DFT results

According to r²SCAN, B2 ScAg [Pm-3m] has an E_form of -0.29 eV/atom. Experiment gives ScAg (Pm-3m) a formation enthalpy of -52.5 kJ/mol.
According to PBE, InScN2 [P3m1] has an E_form of -0.95 eV/atom.
At the MS2 level, CsAu3S2 [P-3m1, No. 164] (remark: doubtful: it includes the strain energy of another functional's geometry) shows an E_form of -0.38 eV/atom.
According to MACE-MPA-0 (machine-learned potential), NbWCN [P3m1, No. 156] has an E_form of -0.41 eV/atom.
At the SCAN level, ilmenite-type magnesium metagermanate [R-3, No. 148] (remark: doubtful: it includes the strain energy of another functional's geometry) shows an E_form of -2.41 eV/atom. As measured, MgGeO3 (phase not stated) has a formation enthalpy of -1208.3 kJ/mol (298 K).
According to rSCAN, K4H3Br [Pm-3m, No. 221] (remark: doubtful: it includes the strain energy of another functional's geometry) has an E_form of -0.64 eV/atom.
According to LDA, VZrTiN3 [I4mm, No. 107] (remark: doubtful: it includes the strain energy of another functional's geometry) has an E_form of -1.84 eV/atom.
According to PET-OMAD-S (machine-learned potential), rock-salt SiC [Fm-3m] has an E_form of 0.39 eV/atom. In the lab, SiC (β, cubic, F-43m) shows a formation enthalpy of -65.3 kJ/mol (298 K).
According to PET-OMat-S (machine-learned potential), ordered Zr0.75Ti0.25N [Cmmm, No. 65] has an E_form of -1.77 eV/atom.
According to PBE, TaTiC2 [P-4m2] has an E_form of -0.22 eV/atom.
At the PBEsol level, tetragonal dichromium boride shows an E_form of -0.42 eV/atom.
At the PBEsol level, ZnTe [R3m] shows an E_form of -0.39 eV/atom. As measured, ZnTe (F-43m) has a formation enthalpy of -0.609 eV/atom (298 K).
At the r²SCAN level, AgPN2 [I-42d, No. 122] (remark: doubtful: it includes the strain energy of another functional's geometry) shows an E_form of -0.11 eV/atom.
According to r²SCAN, ordered LiI0.125Cl0.875 [Fm-3m, No. 225] has an E_form of -1.97 eV/atom.
At the PET-OMat-S (machine-learned potential) level, AgCuSn2 [P-3m1, No. 164] shows an E_form of 0.00 eV/atom.
At the r²SCAN level, titanium(II) hydride [P4_2/mnm, No. 136] shows an E_form of -0.33 eV/atom. When TiH2 (phase not stated) is measured, the formation enthalpy is -144 kJ/mol (from standard enthalpy of decomposition to metal and H2).
At the PBEsol level, Ag2InGe [P4/mmm, No. 123] shows an E_form of 0.09 eV/atom.
According to PET-OMAD-S (machine-learned potential), γ-TiCu [P4/nmm, No. 129] has an E_form of -0.16 eV/atom. Measurements on it find a formation enthalpy of -19.2 kJ/mol (powder, high-temperature calorimetry).
According to PBEsol+D3, Ca2AsCl [R-3m, No. 166] has an E_form of -1.89 eV/atom.
According to PBE, TaTiAl6 [Cmmm, No. 65] has an E_form of -0.37 eV/atom.
At the PET-MAD-S 1.6 (machine-learned potential) level, RbSnAs [P63mc] shows an E_form of -0.49 eV/atom.
According to PBEsol, BeAl2Rh3 [P-3m1, No. 164] has an E_form of -0.96 eV/atom.
According to MACE-MPA-0 (machine-learned potential), WTa3 [P4/mmm] has an E_form of -0.05 eV/atom.
According to MACE-MPA-0 (machine-learned potential), ZrCu [P4/nmm] has an E_form of -0.14 eV/atom.